{"compound": "ZnO (zinc(II) oxide)", "space_group": "Pm-3n, No. 223", "system": "N_O defect, 1 in 12", "method": "r2SCAN meta-GGA", "unit-cell edge length a [Å]": 5.591, "average distance from the dopant site to its 4 nearest neighbors [Å]": 1.939, "relative change in volume per atom [%]": -0.168}
{"compound": "HfTi3CrC5", "space_group": "R3m, No. 160", "system": "Hf_Cr⁰ defect, 40-atom cell", "method": "DFT (PBEsol)", "density of states N(E) averaged over approximately EF ± 0.4 eV [states/eV per atom]": 0.284}
{"compound": "IrPdNi2Si2", "space_group": "P4mm", "system": "Ge substituting for Si (next to 1 Ir, 4 Ni and 4 Pd), 1 in 8", "method": "r2SCAN meta-GGA", "substitution energy [eV]": 0.8}
{"compound": "La4Cu2O", "space_group": "I4/mmm, No. 139", "method": "r2SCAN meta-GGA", "density of states N(E) averaged over approximately EF ± 0.2 eV [states/eV per atom]": 0.826}
{"compound": "Cu3Al4", "space_group": "R-3m, No. 166", "system": "Sn_Al defect (next to 6 Al and 6 Cu), 2.78% Sn", "method": "r2SCAN meta-GGA", "unit-cell edge length a [Å]": 2.803, "cell parameter along the c axis [Å]": 43.01, "average distance from the dopant site to its 12 nearest neighbors [Å]": 2.780, "relative change in volume per atom [%]": 1.183}
{"compound": "CdZn2STe2", "space_group": "P3m1, No. 156", "method": "HSE06 hybrid DFT", "calculated largest spacing between adjacent energy levels near the Fermi level [eV]": 1.620, "calculated HOMO-LUMO gap [eV]": 1.620}
{"compound": "Mg3Ir2RhSn3", "space_group": "P-62m", "system": "neutral Rh-on-Ir antisite, 27-atom cell", "method": "optB88-vdW", "density of states N(E) averaged over approximately EF ± 0.4 eV [states/eV per atom]": 0.443}
{"compound": "Au2AsPO8", "space_group": "C2, No. 5", "method": "r2SCAN+D3(BJ)", "formation energy [eV per atom]": -1.1}
{"compound": "TiNb2Mo3", "space_group": "P4/mmm, No. 123", "system": "(110) slab, 4.5 Å film", "method": "r2SCAN meta-GGA", "density of states N(E) averaged over approximately EF ± 0.2 eV [states/eV per atom]": 1.357}
{"compound": "ε-indium(II) selenide", "space_group": "P-6m2, No. 187", "system": "two-dimensional (2D) nanosheet, 2 layers", "method": "HSE06@PBE", "calculated minimum vertical band gap [eV]": 1.738, "measured": "InSe (P-6m2): optical gap 1.9 eV (film, 2 layers, 300 K, photoluminescence)"}
{"compound": "CaMgW2O8", "space_group": "I-4, No. 82", "method": "r2SCAN meta-GGA", "remark": "doubtful", "hole conductivity effective mass (directional harmonic mean) [m₀]": 1.988}
{"compound": "SrPt3Si2", "space_group": "P6/mmm, No. 191", "system": "Sb_Si defect, 8.33% Sb", "method": "DFT (PBEsol)", "density of states N(E) averaged over approximately EF ± 0.4 eV [states/eV per atom]": 0.485}
{"compound": "HfTi3Al2", "space_group": "P-3m1", "system": "Zr substituting for Ti (14-fold site), 11.1% Zr", "method": "r2SCAN meta-GGA", "density of states N(E) averaged over approximately EF ± 0.4 eV [states/eV per atom]": 0.904}
{"compound": "Ti2MnTe6", "system": "V_Ti⁰ defect in a sheet, 27-atom cell", "method": "HISS", "total spin moment per cell [μ_B]": 7.71, "maximum atom-resolved spin moment [μ_B]": 3.854}
{"compound": "Sc3Zn2Ga", "space_group": "P4/mmm, No. 123", "method": "vdW-DF3-opt1", "density of states N(E) averaged over approximately EF ± 0.2 eV [states/eV per atom]": 0.844}
{"compound": "MgHfNiZn", "space_group": "F-43m, No. 216", "method": "r2SCAN meta-GGA", "unit-cell edge length a [Å]": 6.310, "crystallographic density Dx [g/cc]": 8.640, "average distance from each atom to its closest neighbor [Å]": 2.732, "closest atom–atom distance [Å]": 2.732}
{"compound": "ilmenite-type calcium tin oxide", "system": "Te_Sn defect, 1 in 6", "method": "r2SCAN meta-GGA", "unit-cell edge length a [Å]": 5.556, "cell parameter along the c axis [Å]": 15.23, "average distance from the dopant site to its 6 nearest neighbors [Å]": 2.183, "relative change in volume per atom [%]": 1.473}
{"compound": "Ta4MnSi", "space_group": "P4/mcc, No. 124", "system": "(101) slab, 5.8 Å film", "method": "DFT-LDA", "electron work function [eV]": 4.1}
{"compound": "CuBi3O6", "space_group": "P2/m, No. 10", "system": "(110) slab, 9.5 Å film", "method": "vdW-DF3-opt2", "electron affinity χ [eV]": 5.1}
{"compound": "Ag4SSe", "space_group": "P4mm, No. 99", "system": "Co_Ag defect, 1 in 16", "method": "r2SCAN meta-GGA", "unit-cell edge length a [Å]": 5.802, "cell parameter along the c axis [Å]": 4.115, "average distance from the dopant site to its 6 nearest neighbors [Å]": 2.634, "relative change in volume per atom [%]": -2.038}
{"compound": "TiGa", "space_group": "I41/amd, No. 141", "system": "(001) slab, 19.2 Å film", "method": "HSE06 hybrid DFT", "electron work function [eV]": 3.7}
{"compound": "NaSrBi", "system": "slab cut parallel to the (10-10) plane, about 7 Å thick (on the ordered crystal's own axes), with Ba for the outermost Sr", "method": "DFT (PBEsol)", "calculated minimum vertical band gap [eV]": 0.325}
{"compound": "Nb2VCN2", "space_group": "P3m1, No. 156", "method": "GAM", "density of states N(E) averaged over approximately EF ± 0.4 eV [states/eV per atom]": 0.456}
{"compound": "Co5Pd3", "space_group": "P3m1, No. 156", "system": "(11-20) slab, 3.9 Å film", "method": "DFT (PBEsol)", "net magnetic moment μ [μB/atom]": 1.3}